When Ti2S3Te (space group P3m1) is calculated with TM, the density of states within about 0.2 eV of the Fermi level is 0.350 states/eV per atom.
In the lab, unstrained VPd3 (I4/mmm) shows a volume of 14.34 Å³/atom (diffraction). We ran MACE-MPA-0 (machine-learned potential) on VPd3 (space group Pm-3m) (-1% biaxial strain in the (001) plane) and found that its volume is 14.8 Å³/atom.
We ran r²SCAN+rVV10 on InScN2 (space group P-3m1) (on the lattice of GaScN2) and found that its elastic constant C13 is 177.5 GPa, its elastic constant C33 is 558.1 GPa, its elastic constant C44 is 118.7 GPa and its Poisson's ratio (Hill average) is 0.427.
Experiment gives unstrained Cr2N (P-31m) a volume of 9.97 Å³/atom (diffraction). We ran rMS-RPBEl on β-Cr2N (-0.8% uniaxial strain along [0001]) and found that its volume is 9.6 Å³/atom.